{"formula": "paraguanajuatite (Bi2Se3)", "case": "2D slab, N = 2 layers", "xc": "PBE+D3(BJ)", "electron effective mass m* [m_e]": 0.10}
{"formula": "LaYTe6", "sg": "Amm2", "case": "2D slab, N = 2 layers", "xc": "PBE+D3(BJ)", "average nearest-neighbor distance [Å]": 3.125, "thickness between the outermost atoms [Å]": 22.10, "avg. interlayer spacing [Å]": 12.84}
{"formula": "Zr2CSi", "sg": "Pmc21", "case": "point defect C_Si×, supercell of 32 atoms", "xc": "r²SCAN", "average DOS within approximately ±0.4 eV of the Fermi level [states/eV per atom]": 0.305}
{"formula": "LiSbO2", "sg": "P4mm", "case": "sheet, 3 layers", "xc": "LDA", "remark": "doubtful", "electron affinity χ [eV]": 3.6}
{"formula": "reidite (ZrSiO4)", "xc": "PET-OMat-S (machine-learned potential)", "atomic volume [A^3/atom]": 10, "lab value": "volume 9.81 Å³/atom (diffraction)"}
{"formula": "InAl2P3", "sg": "P3m1", "case": "(11-20) surface, 8.0 Å film", "xc": "WC", "remark": "doubtful: it includes the strain energy of another functional's geometry", "surface energy per unit area [J m-2]": 0.8}
{"formula": "Cd3Zn2S3Se2(11-20) surface", "sg": "R3m", "case": "8.1 Å thick film", "xc": "r²SCAN+D3(BJ)", "valence band maximum below the vacuum level [eV]": 6.1}
{"formula": "NbMo3S5Se3", "sg": "P3m1", "case": "point defect Se_S× (site 3 of 5), supercell of 36 atoms", "xc": "SCAN", "average DOS within approximately ±0.4 eV of the Fermi level [states/eV per atom]": 0.191}
{"formula": "corundum-type Ti2O3(10-11) surface", "case": "6.3 Å thick film", "xc": "GGA-PBEsol", "average DOS within approximately ±0.2 eV of the Fermi level [states/eV per atom]": 0.422}
{"formula": "phoenicochroite (CrPb2O5)", "case": "point defect Va_O× (site 3 of 4), supercell size: 32 atoms, reference: pure elements", "xc": "GGA-PBEsol", "remark": "doubtful: it relaxed to a cell whose proportions differ from the given one's by over 8%", "E_form [eV]": 3.3}
{"formula": "Ga4AlP2As3", "sg": "Cm", "xc": "r²SCAN", "calculated VBM–CBM gap [eV]": 1.6}
{"formula": "La2AlGaO6", "sg": "R-3", "xc": "GGA-PBEsol", "atomic volume [A^3/atom]": 11}
{"formula": "MgCd3Zn4O8", "sg": "Cm", "case": "point defect Cd_i×, supercell size: 32 atoms, reference: pure elements", "xc": "LDA", "remark": "doubtful: it includes the strain energy of another functional's geometry", "E_form [eV]": 3.0}
{"formula": "Ta3Hf4TiSi8", "sg": "Pmm2", "xc": "GGA-PBE", "mean bond length at the Hf site for 12-fold coordination [Å]": 2.932}
{"formula": "In3W", "sg": "Fm-3m", "xc": "GGA-PBE", "atomic volume [A^3/atom]": 22}
{"formula": "rock-salt YBi", "case": "point defect H_i×, 32-atom cell, Y-rich growth conditions", "xc": "r²SCAN+SOC", "remark": "doubtful: it includes the strain energy of another functional's geometry", "E_form [eV]": 0.7}